HSE06@PBE predicts that an ultrathin sheet of BiSbBr$_6$ has a calculated smallest valence-to-conduction band gap at the same k-point of 3.416 eV. As measured, unstrained LiTaO3 (R3c) has a band gap of 4.7 eV. PBE0@PBE gives ferroelectric LiTaO$_3$ (space group R3c) (-1% uniaxial deformation along [11$\bar{2}$0]) a calculated band gap of 6.31 eV. DFT-PBEsol gives GaAlN$_2$ (space group P3m1) (+1% uniaxial deformation along [0001]) a calculated smallest valence-to-conduction band gap at the same k-point of 2.748 eV. DFT-PBEsol predicts that MgZr$_2$O$_5$ (space group Cmcm) (ε$_{biax}$ = -0.75% in the (001) plane) has a cell volume per atom of 13.2 Å³/atom. r2SCAN+rVV10 gives Ca$_4$SnAs (space group I4mm) (remark: doubtful: it includes the strain energy of another functional's geometry) an E$_{form}$ of -0.83 eV per atom. DFT-PBEsol predicts that YInGa2O6 (space group P-3m1) (-3% biaxial strain in the (0001) plane) has a m$_e$* of 0.29 m_e. B3LYP gives SrMg$_2$N$_2$ (space group P4mm) (-1.5% uniaxial deformation along [100]) a calculated band gap of 2.69 eV. PET-OMat-S (machine-learned potential) predicts that CdZn$_5$As$_4$ (space group P$\bar{4}$2m) has a cell volume per atom of 22.2 Å³/atom. GW (G0W0 from PBE) predicts that InGaAl2O6 (space group R3) has a calculated smallest valence-to-conduction band gap at the same k-point of 4.978 eV. PBE+D3 predicts that AuInSSe (space group R3m) (remark: doubtful: it includes the strain energy of another functional's geometry) has an E$_{form}$ of -0.27 eV per atom. MACE-MPA-0 (machine-learned potential) gives HfZr$_2$SiO$_8$ (space group I$\bar{4}$) a cell volume per atom of 11.0 Å³/atom. DFT-r2SCAN predicts that ZrTi$_3$Si$_2$Ge$_2$ (space group Pmm2) (under 4 GPa) has a near-Fermi-level density of states (DOS, window half-width ≈ 0.2 eV) of 0.455 states/eV per atom. In experiments on La2CoO4 (Cmce), the volume is 13.50 Å³/atom (diffraction). DFT-PBEsol gives La$_2$CoO$_4$ (space group I4/mmm) a cell volume per atom of 12.8 Å³/atom. DFT-PBEsol predicts that TiGeSi$_2$O$_8$ (space group P3m1) (under 20 GPa) has a cell volume per atom of 17.3 Å³/atom. SevenNet-l3i5+D3(BJ) (machine-learned potential) predicts that KHgSb (space group P6$_3$/mmc) (remark: doubtful: it relaxed to a cell whose proportions differ from the given one's by over 8%) has a cell volume per atom of 32.3 Å³/atom. PBE+U gives Bi$_2$Cr$_2$Mn$_2$O$_9$ (space group Pbam) an E$_{form}$ of -1.86 eV per atom.